Calculated properties

orthorhombic BeCaF<sub>6</sub>Li<sub>2</sub> [Cmc2<sub>1</sub>, no. 36]
functional: r2SCAN
volume: 10.6 Å³ per atom

orthorhombic Cl<sub>2</sub>CuSSb [Cmcm, no. 63]
functional: HSE06+D3
volume: 20.5 Å³ per atom

Li2MnAgP2 [P42/mcm]
functional: r2SCAN
volume: 16.5 Å³ per atom

NpOsIr [Imma]
functional: PBE
volume: 17.9 Å³ per atom

Fe2O3 [C2/m]
functional: r2SCAN+U
volume: 11.0 Å³ per atom
measured: Fe2O3 (R-3c): volume = 10.09 Å³/atom (diffraction)

TiVSb [P63/mmc]
functional: r2SCAN
volume: 17.8 Å³ per atom

Cs3Sc2Br9 [R-3m]
functional: r2SCAN+rVV10
volume: 33.2 Å³ per atom

tetragonal BPt<sub>2</sub>Y [I-42d, no. 122]
functional: PBE
volume: 17.3 Å³ per atom

rhombohedral HfLi<sub>2</sub>O<sub>6</sub>Te [R3, no. 146]
functional: HSE06
volume: 10.6 Å³ per atom

tetragonal CaO<sub>4</sub>S [P4<sub>2</sub>nm, no. 102]
functional: r2SCAN
volume: 16.1 Å³ per atom
measured: CaO4S (Cmcm): volume = 12.73 Å³/atom (diffraction)

3R-Ni<sub>7</sub>Y<sub>2</sub>
functional: r2SCAN
volume: 13.8 Å³ per atom

orthorhombic LiMgP [Pnma, no. 62]
functional: r2SCANh
volume: 18.0 Å³ per atom

tetragonal Ce<sub>2</sub>In<sub>8</sub>Ir [P4/mmm, no. 123]
functional: PBE
volume: 24.9 Å³ per atom
measured: volume = 24.19 Å³/atom (298 K, diffraction)

cubic Ir<sub>2</sub>NZr<sub>4</sub> [Fd-3m, no. 227]
functional: r2SCAN
volume: 17.1 Å³ per atom

NaMgSb [P4/nmm]
functional: HSEsol
volume: 27.0 Å³ per atom
measured: volume = 27.57 Å³/atom (diffraction)

monoclinic Cd<sub>2</sub>CsI<sub>6</sub>Na [C2, no. 5]
functional: HSE06
volume: 52.6 Å³ per atom

rhombohedral Al<sub>2</sub>CrMoO<sub>6</sub> [R3, no. 146]
functional: HSE06
volume: 9.5 Å³ per atom

tetragonal Nb<sub>4</sub>Si<sub>3</sub>Ta<sub>2</sub> [I4/mcm, no. 140]
functional: PBE
volume: 16.4 Å³ per atom

tetragonal CaLi<sub>2</sub>O<sub>4</sub>Si [I-42m, no. 121]
functional: r2SCAN
volume: 10.2 Å³ per atom
measured: volume = 10.33 Å³/atom (diffraction)

monoclinic F<sub>7</sub>FeRe [Cm, no. 8]
functional: r2SCAN+U
volume: 14.2 Å³ per atom

wurtzite CoO [P6<sub>3</sub>mc, no. 186]
functional: r2SCAN+rVV10
volume: 11.4 Å³ per atom
measured: CoO (Fm-3m): volume = 9.65 Å³/atom (diffraction)

tetragonal ordered Cs<sub>0.2</sub>Rb<sub>0.8</sub>Au [I4/m, no. 87]
functional: PBE
volume: 46.5 Å³ per atom

cubic F<sub>6</sub>K<sub>2</sub>Mn
functional: r2SCAN+U
volume: 14.9 Å³ per atom

PbSb2Te4 [R-3m]
functional: r2SCAN
volume: 34.4 Å³ per atom

orthorhombic Cd<sub>3</sub>Cs<sub>2</sub>Se<sub>4</sub> [Ibam, no. 72]
functional: r2SCAN+rVV10
volume: 31.9 Å³ per atom

BaY2ZnO5 [Pnma]
functional: r2SCAN
volume: 13.8 Å³ per atom
measured: volume = 13.81 Å³/atom (diffraction)

hexagonal Eu<sub>2</sub>Si<sub>3</sub>Zn [P6/mmm, no. 191]
functional: r2SCAN
volume: 21.4 Å³ per atom

monoclinic CsS<sub>5</sub>Ta [P2<sub>1</sub>, no. 4]
functional: r2SCAN+rVV10
volume: 27.5 Å³ per atom

trigonal Bi<sub>5</sub>K<sub>4</sub>Li<sub>2</sub>Pr<sub>4</sub> [P-3m1, no. 164]
functional: r2SCAN
volume: 41.5 Å³ per atom

orthorhombic CrPPd [Pnma, no. 62]
functional: PBE
volume: 14.1 Å³ per atom

CsGeBr3 [Amm2]
functional: r2SCAN
volume: 35.9 Å³ per atom

monoclinic AgCuKO<sub>4</sub> [C2/m, no. 12]
functional: r2SCAN
volume: 16.1 Å³ per atom